First-principles data

According to r²SCAN+D3(BJ)-ATM, SbPO5 (space group #129) has a one-third of the trace of the high-frequency dielectric tensor of 3.305, an isotropically averaged refractive index n(λ → ∞) of 1.818 and a refractive index difference n_e − n_o of -0.011.

According to SevenNet-0 (machine-learned potential), LiYPdGe (space group F-43m) has a polycrystalline longitudinal sound velocity of 4.016 km/s, a transverse wave speed c_T in a polycrystalline solid of 1.522 km/s and an elastic-constant Debye temperature T_D of 197.9 K.

According to OFR2, RaHfO3 (space group Pm-3m) (remark: doubtful) has a harmonic mean of the directional hole effective masses of 1.321 mₑ.

According to PET-MAD-S 1.6 (machine-learned potential), SnSi4C5 (space group #44) has a bulk elastic modulus of 194 GPa.

According to HISS, Pt4Zr3Sb4 (space group #121) has a calculated direct band gap of 1.990 eV.

According to DFT-r2SCAN, BiSeO (space group I4/mmm) (at 6 GPa) has an average volume per atom of 19.3 A^3/atom.

According to vdW-DF3-opt1, TaNaCs2Se4 (space group #121) has an E_form of -1.12 eV atom⁻¹.

At the DFT-HSE06 level, Si5C (space group #156) (under 2 GPa) (remark: without LO-TO splitting) shows an ω_max(Γ) of 766 cm⁻¹.

At the PET-MAD-S 1.6+D3(BJ) (machine-learned potential) level, KGaGe (space group P63/mmc) (remark: without LO-TO splitting) shows an ω_max(Γ) of 279 cm⁻¹.

At the HSEsol+SOC level, A15 wolfram (uniaxial [110] strain of +1%) shows a calculated band-gap energy of 0.00 eV. When unstrained W (β, Pm-3n) is measured, the band gap is 0 eV (a metal, no gap).

According to DFT-HSE06, MoHfGe (space group #62) (uniaxial [010] strain of +1.5%) has an average volume per atom of 17.1 A^3/atom.

At the PET-OMat-S (machine-learned potential) level, Ti4P5 (space group I4/m) shows a minimum optical phonon frequency ω_min at the Γ point (imaginary modes negative) of 144.7 cm⁻¹.

According to PET-OMat-S+D3(BJ) (machine-learned potential), WMoZrO8 (space group #156) has an average volume per atom of 16.9 A^3/atom.

According to DFT-HSE06, SnI2 (space group P3m1) (+1.12% shear strain between [0001] and [1-100]) has a calculated direct band gap of 2.327 eV. Measurements on SnI2 (layered 2H-PbI2 type (1T) monolayer, P-3m1) find a band gap of 2.94 eV (monolayer, film, scanning tunnelling spectroscopy).

According to GAM, Ba4SbAs (space group Cmcm) has a density of states within about 0.4 eV of the Fermi energy of 0.631 states/eV per atom.

At the MACE-MPA-0 (machine-learned potential) level, Ga4InP2Sb3 (space group #119) shows a minimum optical phonon frequency ω_min at the Γ point (imaginary modes negative) of 48.80 cm⁻¹.